Calculated properties

Q: What does r2SCAN give for Ca3 Pt4 Y1 (I4/mmm) (uniaxial strain ε = +0.75% along [001])?
A: The cell length a is 4.898 Å, the unit-cell parameter c is 13.98 Å, the density is 9.796 g/cc, the mean nearest-neighbour (NN) spacing is 2.983 Å, the minimum first-shell coordination distance d_min of Ca is 2.968 Å and the longest Ca–neighbour distance in the first coordination sphere is 3.535 Å.

Task: estimate the HSE06 result for Al5P4Sb (R3m) (+1.5% uniaxial strain along [0001]).
Answer: cell length a 3.949 Å, unit-cell parameter c 49.44 Å, density 2.840 g/cc, mean nearest-neighbour (NN) spacing 2.408 Å, minimum first-shell coordination distance d_min of P 2.383 Å and longest P–neighbour distance in the first coordination sphere 2.409 Å

Task: estimate the r2SCAN result for Bi1 La2 Te1 (Cmme) (biaxial ε_∥ = -0.75%, (001) plane).
Answer: cell length a 9.242 Å, unit cell dimension b 13.07 Å, unit-cell parameter c 9.353 Å, density 7.226 g/cc, mean nearest-neighbour (NN) spacing 3.264 Å and minimum first-shell coordination distance d_min of Te 3.267 Å

Q: What does r2SCAN give for Ca3 Mg1 O12 (C2)?
A: The cell length a is 12.64 Å, the unit cell dimension b is 5.592 Å, the unit-cell parameter c is 5.768 Å, the density is 3.073 g/cc, the mean nearest-neighbour (NN) spacing is 1.663 Å and the ∠(a, c) of the conventional cell is 116.8 °.

Q: What does PBEsol give for Fe2 In1 O1 (I4₁/amd) (remark: not the ground state)?
A: The cell length a is 4.648 Å, the unit-cell parameter c is 11.31 Å, the density is 6.594 g/cc and the mean nearest-neighbour (NN) spacing is 2.112 Å.

Task: estimate the r2SCAN result for Cs₂ReF₆ (cesium hexafluororhenate(IV)) (P-3m1).
Answer: cell length a 6.298 Å, unit-cell parameter c 4.942 Å, density 5.537 g/cc, mean nearest-neighbour (NN) spacing 2.228 Å, minimum first-shell coordination distance d_min of F 1.976 Å and longest F–neighbour distance in the first coordination sphere 1.976 Å
In experiments on it, a = 6.268 Å (single crystal, 100 K, single-crystal X-ray diffraction).

Q: What does HSE06 give for H4MnAs3NS6 (R3) (+0.75% biaxial strain in the (0001) plane)?
A: The cell length a is 9.351 Å, the unit-cell parameter c is 11.30 Å, the density is 2.852 g/cc, the mean nearest-neighbour (NN) spacing is 1.845 Å, the minimum first-shell coordination distance d_min of As is 2.178 Å and the longest As–neighbour distance in the first coordination sphere is 2.321 Å.
As measured, unstrained H4MnAs3NS6 (R3) has a = 9.187, c = 10.854 Å (93 K, diffraction).

Q: What does HSE06+D3 give for SiTe (C2) (+0.5% uniaxial strain along [100])?
A: The cell length a is 8.784 Å, the unit cell dimension b is 4.067 Å, the unit-cell parameter c is 7.399 Å, the density is 4.152 g/cc, the mean nearest-neighbour (NN) spacing is 2.451 Å and the minimum first-shell coordination distance d_min of Te is 2.523 Å.

Task: estimate the r2SCAN result for F6 Li2 W1 (P312).
Answer: cell length a 5.235 Å, unit-cell parameter c 4.101 Å, density 5.319 g/cc and mean nearest-neighbour (NN) spacing 1.991 Å

Q: What does r2SCAN give for WC-type vanadium carbide?
A: The cell length a is 2.835 Å, the unit-cell parameter c is 2.661 Å, the density is 5.644 g/cc and the mean nearest-neighbour (NN) spacing is 2.109 Å.
In the lab, VC (NaCl type, Fm-3m) shows a density of 5.81 g/cm³ (theoretical (from lattice)).

Q: What does PBEsol give for Cr1 Pt2 V1 (P4/mmm) (remark: doubtful: the run may have ended in a false, metastable or unconverged electronic or spin state)?
A: The cell length a is 2.642 Å, the unit-cell parameter c is 23.07 Å, the density is 15.25 g/cc and the mean nearest-neighbour (NN) spacing is 2.642 Å.

Q: What does r2SCAN give for Al3 Ga1 N7 Sc3 (R3m) (uniaxial strain ε = -1% along [1-100])?
A: The cell length a is 3.015 Å, the unit-cell parameter c is 51.60 Å, the density is 4.672 g/cc, the mean nearest-neighbour (NN) spacing is 2.095 Å, the minimum first-shell coordination distance d_min of Al is 2.058 Å and the longest Al–neighbour distance in the first coordination sphere is 2.107 Å.